HSE gives ZnWO4 (P-43m) a calculated smallest direct gap of 6.19 eV, a calculated E_g (with SOC) of 5.99 eV, a calculated density of 6.51 g/cm3 and an energy above the convex hull of competing phases of 94 meV atom⁻¹. In the lab, ZnWO4 (P2/c) shows a density of 7.87 g/cm³.
HSE predicts that ordered Hg0.75Zn0.25S (I-42m) has a calculated smallest direct gap of 0.97 eV, a calculated E_g (with SOC) of 0.97 eV, a calculated density of 6.80 g/cm3 and an energy above the convex hull of competing phases of 7 meV atom⁻¹.
HSE predicts that Tl2GaCl9 (C2221) has a calculated smallest direct gap of 2.43 eV and a calculated E_g (with SOC) of 2.38 eV.
r²SCAN+rVV10 predicts that Li3TaTe4 (I-42m) has a calculated smallest direct gap of 2.02 eV.
HSE gives orthorhombic SrPbO3 (Pnma) a calculated smallest direct gap of 1.41 eV, a calculated E_g (with SOC) of 1.40 eV, a calculated density of 7.82 g/cm3 and an energy above the convex hull of competing phases of -8 meV atom⁻¹. Experiment gives it a band gap of 1.76 eV (optical) and a density of 7.828 g/cm³ (perovskite, from unit-cell volume).
HSE predicts that Sr5CdIr4O18 (C2) has a calculated smallest direct gap of 2.24 eV.
optB86b-vdW predicts that Na2MgSbBr (P-3m1) has a calculated smallest direct gap of 0.87 eV.
HSE predicts that ZrSn2O6 (P-31m) has a calculated smallest direct gap of 5.12 eV, a calculated E_g (with SOC) of 5.12 eV, a calculated density of 6.46 g/cm3 and an energy above the convex hull of competing phases of 100 meV atom⁻¹.